Simulation summary

Ag2Cu2TiSe4 [I-42m], lattice parameters set to Ag2Cu2TiS4 values | r2SCAN meta-GGA (remark: without LO-TO splitting) | highest-frequency Γ mode without LO–TO splitting 364 cm⁻¹
CaNb2Ru3 [P4/mmm] | rev-vdW-DF2 | average volume per atom 17.2 Å3/atom
10H-SiC [P3m1], at 8 GPa | HSEsol | calculated smallest valence-to-conduction band gap at the same k-point 4.088 eV; vs expt.: SiC (3C, F-43m) at ambient pressure: smallest direct gap 6.0 eV (298 K)
CrIrTe [Cmcm] | r2SCAN+rVV10 (remark: doubtful: it includes the strain energy of another functional's geometry) | E_form -0.17 eV/atom
LaPb3 [R-3m] | DFT (PBEsol) (remark: doubtful) | density of states within about 0.4 eV of the Fermi energy 0.670 states/eV per atom
Mg2AgInSe4 [I-42m] | LAK | electron effective mass m* 0.19 m_0
MoNiAl [Imma] | DFT (PBEsol) | bulk elastic modulus 219 GPa
TaNbTi2C3 [R3m] | HSE06 hybrid DFT | E_form -0.82 eV/atom
MgZnO2 [Cmmm], biaxially strained by -0.5% in the (001) plane | DFT (PBEsol) | strain energy 0.384 meV/atom | mean in-plane normal stress in the tension-positive convention -0.612 GPa
GaAlAsSb [Pmm2], pressurized to 4.5 GPa | DFT (PBEsol) (remark: without LO-TO splitting) | highest-frequency Γ mode without LO–TO splitting 367 cm⁻¹
Na2InBiCl6 [R3] | r2SCAN meta-GGA | lowest optical phonon frequency at Γ (imaginary shown as negative) 44.94 cm⁻¹ | direction-averaged optical dielectric constant 3.441 | orientationally averaged refractive index in the long-wavelength limit 1.855 | optical birefringence (extraordinary minus ordinary) 0.006
Sc5In3N8 [Immm] | BEEF-vdW (remark: doubtful: it includes the strain energy of another functional's geometry) | E_form -0.99 eV/atom
Sr2Sb2O2S3 [C2/m], +2.4% biaxial strain in the (001) plane | DD-RSH-CAM | calculated VBM–CBM gap 1.69 eV; vs expt.: unstrained Sr2Sb2O2S3 (P21/c): band gap 2.44 eV (powder, diffuse reflectance)
Zn9Li [P4/mmm] | r2SCAN meta-GGA | mass per unit volume 6.872 g cm⁻³ | mean distance to the closest neighbouring atom 2.712 Å | lattice parameter a 2.738 Å | cell length c 19.18 Å | Zn-site bond length averaged over the 12 nearest neighbours 2.726 Å
Cu7Si [Fm-3m] | r2SCAN meta-GGA | lattice parameter a 7.168 Å | mass per unit volume 8.528 g cm⁻³ | mean distance to the closest neighbouring atom 2.534 Å | shortest Si–neighbor distance in the first coordination shell 2.534 Å | longest Si–neighbour distance in the first coordination sphere 2.534 Å
InAl3P3Sb [P3m1] | rVV10 | average volume per atom 24.6 Å3/atom
NaBiSSe [R3m] | PET-OMAD-S (machine-learned potential) | G_Hill 23.86 GPa | modulus of elasticity (Hill average) 58.89 GPa | elastic modulus C11 74.16 GPa | elastic modulus C12 22.19 GPa | elastic modulus C13 21.82 GPa | elastic modulus C33 55.51 GPa
SrCu4Ag [R3m] | PBEsol+D3(BJ) | density of states within about 0.4 eV of the Fermi energy 0.433 states/eV per atom
TeO3 [R-3c] | DFT (PBEsol) | lowest optical phonon frequency at Γ (imaginary shown as negative) 197.6 cm⁻¹ | average lattice thermal conductivity at 300 K 48.80 W m⁻¹ K⁻¹ | basal-plane (⊥ c) lattice thermal conductivity at T = 300 K 41.65 W m⁻¹ K⁻¹ | lattice thermal conductivity in the c direction at 300 K 63.11 W m⁻¹ K⁻¹ | average κL at 300 K (isotopically pure) 50.47 W m⁻¹ K⁻¹
Ba3InO [Pm-3m] | TM | calculated VBM–CBM gap 0.00 eV
MgPbTi2O6 [Pmm2] | r2SCAN meta-GGA | E_form -2.77 eV/atom
Bi4Se4I3Cl [Cm] | r2SCAN+D3(BJ) | average volume per atom 33.9 Å3/atom
CoGa2Se4 [I-42m], +1.5% biaxial strain in the (001) plane | PBEsol+DMFT | max. long-lived d moment (PM state) 2.833 μB | largest instantaneous d-shell moment m_inst 2.873 μB
Mg2Zn2S3O [Cm] | r2SCAN meta-GGA | direction-averaged optical dielectric constant 4.541 | orientationally averaged refractive index in the long-wavelength limit 2.131
In3Sc2Au2Zn [P-4m2] | r2SCAN meta-GGA | E_form -0.45 eV/atom
HfMgB4 [P6/mmm], periodic 1/1 multilayer | DFT (PBEsol) | density of states within about 0.4 eV of the Fermi energy 0.136 states/eV per atom | G_Hill 145.0 GPa | modulus of elasticity (Hill average) 346.2 GPa | elastic modulus C11 543.7 GPa | elastic modulus C12 38.41 GPa | elastic modulus C13 57.00 GPa
CdHgZn2S4 [Cm], +1.5% strain along the [010] axis, no transverse cell relaxation | revTPSS | calculated smallest valence-to-conduction band gap at the same k-point 1.086 eV
Y3Au3Ag3Al2Ga [Imm2], +2.4% axial strain in the [001] direction | r2SCAN meta-GGA | average volume per atom 19.6 Å3/atom
ZrTiS4 [P-3m1] | MGGAC | calculated VBM–CBM gap 0.76 eV
Co4MnFe3 [Im-3m] | r2SCAN meta-GGA | mass per unit volume 8.276 g cm⁻³ | mean distance to the closest neighbouring atom 2.462 Å | lattice parameter a 5.686 Å | mean nearest-neighbour (NN) distance of iron for a coordination number of 8 2.462 Å | mean nearest-neighbour (NN) distance of manganese for a coordination number of 8 2.462 Å
Pb5S4Te [R-3m], biaxially strained by -1% in the (11-20) plane | PET-OMat-S (machine-learned potential) (remark: without LO-TO splitting) | highest-frequency Γ mode without LO–TO splitting 222 cm⁻¹
ScGaN2 [Cm], +2% axial strain in the [010] direction | r2SCAN meta-GGA | lowest optical phonon frequency at Γ (imaginary shown as negative) 135.9 cm⁻¹